Simulation summary

Calculations on Zn incorporated on the Mg sublattice in trigonal Mg2VBr6 (P-31m, trigonal) (1 out of 6) with DFT (r2SCAN) yield a total magnetic moment per cell of 9 μ_B and a maximum local spin moment of 2.642 μ_B.
Calculations on a 2D form of In2TeSe with DFT (r2SCAN) yield a lattice parameter a of 4.193 Å, a unit-cell edge length b of 21.70 Å, an average distance from each atom to its closest neighbor of 2.718 Å, a vertical height h between the lowest and highest atoms of 5.705 Å and an average distance between Se and its 3 nearest neighbours of 2.672 Å.
With RPBE, we obtain for white tin (Sn) a calculated band gap of 0.00 eV. As measured, it has a band gap of 0 eV (a metal, no gap).
Calculations on Co2Cu3 (Immm) with DFT (PBEsol) yield an E_f of 0.09 eV per atom.
With AM05, we obtain for the (11-20) 2H-AuAlO2 surface (P63/mmc, hexagonal) (d_slab = 7.3 Å) an ionization potential of 4.92 eV.
With DFT (PBEsol), we obtain for RhSn (P213) a D(E) averaged from about 0.2 eV below to about 0.2 eV above E_F of 0.277 states/eV per atom.
Calculations on the (100) surface of GeSiO4 (Cmmm) (12.3 Å film) with DFT (PBEsol) yield an EA of 5.66 eV.
With DFT (PBE), we obtain for P incorporated on the O sublattice in rhombohedral BiFeO3 (R3c, rhombohedral) (1 out of 18) (remark: doubtful) a calculated max. energy gap near E_F of 0.285 eV.
With DFT (PBE), we obtain for a neutral H interstitial in gray As (R-3m) (32-atom cell) a maximum atomic displacement in the host lattice of 0.249 Å.
With hybrid DFT (HSE06), we obtain for orthorhombic In6Al2Te7S (Amm2, orthorhombic) a calculated band gap of 0.42 eV.
Calculations on the (10-10) trigonal MoNbAs2 surface (P-3m1, trigonal) (d_slab = 11.5 Å) with DFT (PBE) yield a D(E) averaged from about 0.2 eV below to about 0.2 eV above E_F of 0.583 states/eV per atom.
Calculations on the neutral Ti vacancy (site 1 of 2) in monoclinic Ti4VCrC4 (C2/m, monoclinic) (supercell of 30 atoms) with DFT (LDA) yield a D(E) averaged from about 0.4 eV below to about 0.4 eV above E_F of 0.553 states/eV per atom.
Calculations on the (010) orthorhombic MoGeSi surface (Fdd2, orthorhombic) (d_slab = 11.0 Å) with DFT (LDA) yield a workfunction of 4.60 eV.
With MACE-MPA-0 (machine-learned potential), we obtain for HfSnSe3S (P1) (remark: doubtful: it relaxed to a cell whose proportions differ from the given one's by over 8%) a bulk elastic modulus of 39 GPa.
With DFT (LDA), we obtain for the (010) monoclinic PtPdSi2 surface (P21/m, monoclinic) (d_slab = 5.3 Å) an average distance from each atom to its closest neighbor of 2.372 Å, a film thickness measured between the outermost atomic centers of 3.426 Å and a shortest interatomic contact of 2.348 Å.
Calculations on the (100) monoclinic TiMo6 surface (C2/m, monoclinic) (d_slab = 8.9 Å) with DFT (PBEsol) yield an average distance from each atom to its closest neighbor of 2.551 Å, a film thickness measured between the outermost atomic centers of 7.234 Å and a shortest interatomic contact of 2.475 Å.
With MACE-MPA-0+D3(BJ) (machine-learned potential), we obtain for orthorhombic Sn3SiO8 (Immm, orthorhombic) a bulk elastic modulus of 201 GPa.
Calculations on Pd substituting for Cu in CoCu (P63/mmc) (1 in 18) with DFT (PBEsol) yield an energy of substitution of -0.06 eV.
Calculations on the (001) monoclinic Ir2Al9 surface (P21/c, monoclinic) (d_slab = 13.1 Å) with DFT (PBE) yield an average distance from each atom to its closest neighbor of 2.514 Å, a film thickness measured between the outermost atomic centers of 12.55 Å and a shortest interatomic contact of 2.432 Å.
With DFT (PBE), we obtain for the (11-20) PbSb2O6-type SrSb2O6 surface (P-31m, trigonal) (d_slab = 5.4 Å) an EA of 4.31 eV.
Calculations on a 2D form of HfSn3S4Se2Te2 with HSE03 yield a calculated band gap of 0.00 eV.
With vdW-DF-C09, we obtain for Hf incorporated on the Ta sublattice in trigonal ZrTiTaN3 (P3m1, trigonal) (1 out of 4) a D(E) averaged from about 0.4 eV below to about 0.4 eV above E_F of 0.364 states/eV per atom.
With MS2, we obtain for a neutral Y vacancy in Cs2AgYF6 (Fm-3m) (40-atom cell, from the pure elements) (remark: doubtful: it includes the strain energy of another functional's geometry) a formation enthalpy of 10.80 eV.
Calculations on F incorporated on the N sublattice (site 1 of 2) in monoclinic Hf3CN2 (C2/c, monoclinic) (1 out of 12) with DFT (PBE) (remark: doubtful) yield an energy of substitution of 0.45 eV.